First-principles data

LDA predicts that a sheet of HfNbS4 (+1% biaxial strain in its plane) has a density of electronic states g(E) within roughly 0.2 eV on either side of the Fermi level of 0.443 states/eV per atom. optB88-vdW predicts that tetragonal sodium lanthanum lead oxide NaLaPb2O6 (space group No. 123) (remark: doubtful) has a density of electronic states g(E) within roughly 0.2 eV on either side of the Fermi level of 0.059 states/eV per atom. PBE predicts that cubic intermetallic MgCu4Sn (space group No. 216) (at 4 GPa) (remark: doubtful) has a density of electronic states g(E) within roughly 0.2 eV on either side of the Fermi level of 0.146 states/eV per atom. PBEsol gives Cd5Se2Te3 (space group C2/m) (remark: doubtful) a density of electronic states g(E) within roughly 0.2 eV on either side of the Fermi level of 0.343 states/eV per atom. PBE predicts that Mg3Ir (space group P63/mmc) (+1.5% biaxial strain in the (0001) plane) has a density of electronic states g(E) within roughly 0.2 eV on either side of the Fermi level of 0.328 states/eV per atom. PBEsol gives monoclinic Ti3VSi3Ge (space group No. 6) a density of electronic states g(E) within roughly 0.2 eV on either side of the Fermi level of 0.538 states/eV per atom. PBE predicts that LiLaSnP2 (space group Pmmm) has a density of electronic states g(E) within roughly 0.2 eV on either side of the Fermi level of 0.303 states/eV per atom. r2SCAN+rVV10 predicts that rhombohedral BVSi2 (space group No. 160) has a density of electronic states g(E) within roughly 0.2 eV on either side of the Fermi level of 0.418 states/eV per atom and an average band velocity magnitude at E_F of 4.951 10⁵ m/s. PBE predicts that NiAs-type iron(II) oxide (+4.5% uniaxial deformation along [11-20]) has a density of electronic states g(E) within roughly 0.2 eV on either side of the Fermi level of 0.821 states/eV per atom, an average band velocity magnitude at E_F of 1.928 10⁵ m/s, a largest single-site spin moment (m_max) of 3.193 μ_B, an E(ε) − E(0) of 6.783 meV per atom and a uniaxial stress (tension positive) of 5.299 GPa. When FeO (Fm-3m) is measured, the ordered moment is 4.03 μB (for Fe, for the composition Fe₀.₉₉O, at 8 K, by neutron diffraction, on a powder). PBEsol predicts that trigonal lithium silver oxide LiAg2O6 (space group No. 150) (in the unit cell of LiAg2F6) has a density of electronic states g(E) within roughly 0.2 eV on either side of the Fermi level of 1.525 states/eV per atom. optB88-vdW predicts that CsCl-type RuSi (space group Pm-3m) has a density of electronic states g(E) within roughly 0.2 eV on either side of the Fermi level of 0.144 states/eV per atom. LDA predicts that Li2BiNbSe6 (space group P4/m) (at 2 GPa) has a density of electronic states g(E) within roughly 0.2 eV on either side of the Fermi level of 0.356 states/eV per atom. PBEsol predicts that W3Ru2Al3 (space group Pmm2) has a density of electronic states g(E) within roughly 0.2 eV on either side of the Fermi level of 0.466 states/eV per atom. rSCAN gives trigonal NbTaCN (space group No. 156) (+2.4% isotropic strain within the (0001) plane) a density of electronic states g(E) within roughly 0.2 eV on either side of the Fermi level of 0.441 states/eV per atom and an average band velocity magnitude at E_F of 4.672 10⁵ m/s. r²SCAN gives Sr2FeBiO6 (space group Fm-3m) (remark: not the ground state; doubtful) a density of electronic states g(E) within roughly 0.2 eV on either side of the Fermi level of 0.128 states/eV per atom and a spin polarization near the Fermi level of 36.77 %. WC predicts that an isolated sheet of titanium tin tantalum selenide TiSnTaSe6 (in the unit cell of TiSnTaS6) has a density of electronic states g(E) within roughly 0.2 eV on either side of the Fermi level of 0.247 states/eV per atom.